First-principles data

GGA-PBEsol gives TeSe5 (C2) a volume of 25.4 Å³/atom.
GGA-PBE gives CsCl-type ScAg a volume of 20.3 Å³/atom. Experimentally, ScAg (Pm-3m) has a volume of 19.86 Å³/atom (diffraction).
PET-MAD-S 1.6 (machine-learned potential) gives ordered Sn₀.₅Si₀.₅O₂ (P2₁) ((010) in-plane biaxial strain of -0.5%) a volume of 14.4 Å³/atom.
GGA-PBE gives ScAlN2 (P3m1) (at 5 GPa) a volume of 12.2 Å³/atom.
MACE-MPA-0 (machine-learned potential) gives LaMgBiSb (P4/nmm) a volume of 29.3 Å³/atom.
PET-OMAD-S (machine-learned potential) predicts that TaN (P63/mmc) has a volume of 10.6 Å³/atom. Experiment gives TaN (P6/mmm) a volume of 11.28 Å³/atom (diffraction).
GGA-PBE gives InGa₂As₃ (Imm2) a volume of 25.7 Å³/atom.
PET-OMat-S (machine-learned potential) predicts that ZrWMnOs (I-4m2) has a volume of 15.6 Å³/atom.